formula  symmetry  case  expt.  functional  remark  result
NaLiNb2O6  R3  +1% biaxial strain in the (0001) plane  -  PBEsol  -  harmonic average of the effective mass of holes over crystal directions 2.738 m_e; E_strained − E_unstrained 1.184 meV atom⁻¹; mean in-plane stress σ_∥ (positive = tensile) 1.975 GPa
ZrSiO4  F-43m  -  -  PBE  doubtful  harmonic average of the effective mass of holes over crystal directions 2.126 m_e
rhombohedral tungsten disulphide  -  -1% [0001] uniaxial strain  WS2 (single layer, P63/mmc): hole mass = 0.39 m_e (monolayer, film, 300 K, parabolic fit of ARPES bands)  GFN1-xTB (tight binding)  -  harmonic average of the effective mass of holes over crystal directions 0.561 m_e; E_strained − E_unstrained 0.408 meV atom⁻¹; uniaxial normal stress (compression negative) -0.807 GPa
Zr₂TiSiO₈  Cmmm  -2% [100] uniaxial strain  -  PBEsol  -  harmonic average of the effective mass of holes over crystal directions 1.891 m_e
MgPbO₂  Amm2  -  -  r2SCAN  -  harmonic average of the effective mass of holes over crystal directions 0.765 m_e
ZrGeSi₂O₈  C2/m  under 4 GPa pressure  -  AM05  -  harmonic average of the effective mass of holes over crystal directions 1.481 m_e
4H-SiC  P63mc  -  hole mass = 1 m_e (4H, 300 K)  LDA  -  harmonic average of the effective mass of holes over crystal directions 0.623 m_e
Mg₃ZnS₄  C2/m  ε_biax = +1.2% in the (010) plane  -  LAK  -  harmonic average of the effective mass of holes over crystal directions 0.743 m_e
HfSnPt₂S₈  C2/m  at the lattice parameters of TiSnPt₂S₈  -  PBE  doubtful  harmonic average of the effective mass of holes over crystal directions 0.754 m_e
cubic perovskite strontium stannate  -  under 16 GPa pressure  -  WC  doubtful  harmonic average of the effective mass of holes over crystal directions 0.943 m_e
Mg₃Zn₅O₈  Imm2  ε_biax = +1.5% in the (010) plane  -  PBE  -  harmonic average of the effective mass of holes over crystal directions 0.844 m_e; E_strained − E_unstrained 3.404 meV atom⁻¹; mean in-plane stress σ_∥ (positive = tensile) 2.923 GPa
Sc₂TaVO₈  I4̄  -  -  vdW-DF2  -  harmonic average of the effective mass of holes over crystal directions 2.155 m_e
In₂Ga₅P₇  R3m  -  -  PBE  -  harmonic average of the effective mass of holes over crystal directions 0.209 m_e
HfSnGe₂O₈  Cmm2  -  -  LAK  -  harmonic average of the effective mass of holes over crystal directions 1.710 m_e
hexagonal InGaO3  P63/mmc  -  -  rev-vdW-DF2  -  harmonic average of the effective mass of holes over crystal directions 1.591 m_e
rock-salt CaSe  Fm-3m  -  -  PBEsol  -  harmonic average of the effective mass of holes over crystal directions 0.377 m_e
Cd5S3Se2  R3m  -  -  PBEsol  -  harmonic average of the effective mass of holes over crystal directions 0.245 m_e
Mo₂SSe₃  P3m1  +2% biaxial (0001) strain at constant perpendicular cell length  -  GFN1-xTB (tight binding)  doubtful: it relaxed to a cell whose proportions differ from the given one's by over 8%  harmonic average of the effective mass of holes over crystal directions 1.292 m_e; E_strained − E_unstrained 7.528 meV atom⁻¹; mean in-plane stress σ_∥ (positive = tensile) 3.020 GPa
Cd₄Zn₂SeS₅  P3m1  -  -  GLLB-SC  -  harmonic average of the effective mass of holes over crystal directions 0.461 m_e
Ge₂ZrTiO₆  Pmm2  -  -  mBJ  -  harmonic average of the effective mass of holes over crystal directions 0.930 m_e
zirconium(IV) chloride (ZrCl₄)  P2/c  -3% uniaxial deformation along [100], cell otherwise fixed  -  LDA  doubtful  harmonic average of the effective mass of holes over crystal directions 1.610 m_e
lead metastannate (PbSnO₃)  Amm2  -  -  PBE  doubtful  harmonic average of the effective mass of holes over crystal directions 1.690 m_e
Pb₂BiTaO₆  Pmm2  -  -  rev-vdW-DF2  doubtful  harmonic average of the effective mass of holes over crystal directions 1.367 m_e
B2NP  Cm  -1.5% biaxial strain in the (001) plane  -  PBE  -  harmonic average of the effective mass of holes over crystal directions 0.402 m_e
yttrium tantalate (YTaO₄)  P4̄m2  -  -  r2SCAN  -  harmonic average of the effective mass of holes over crystal directions 1.386 m_e
WMoSe₄  -  free-standing 2D crystal, biaxially strained in plane by +1%  -  PBE  -  harmonic average of the effective mass of holes over crystal directions 0.502 m_e
Ge2In2O5  P-3m1  -  -  rev-vdW-DF2  -  harmonic average of the effective mass of holes over crystal directions 1.230 m_e
GeSi₃O₈  Cmmm  ε_biax = -1.5% in the (001) plane  -  PBE  -  harmonic average of the effective mass of holes over crystal directions 1.245 m_e
WMoTe₄  P6̄m2  under 4.5 GPa pressure  -  LDA  doubtful  harmonic average of the effective mass of holes over crystal directions 1.179 m_e
BaTiO2S  Pm  -2.4% uniaxial strain along [010]  -  r2SCAN  -  harmonic average of the effective mass of holes over crystal directions 0.693 m_e
K2PtC2  P-3m1  -  -  LDA  doubtful  harmonic average of the effective mass of holes over crystal directions 0.458 m_e
Al₈P₃As₅  R3m  ε_biax = +1% in the (0001) plane  -  PBEsol  -  harmonic average of the effective mass of holes over crystal directions 0.314 m_e; E_strained − E_unstrained 2.211 meV atom⁻¹; mean in-plane stress σ_∥ (positive = tensile) 1.637 GPa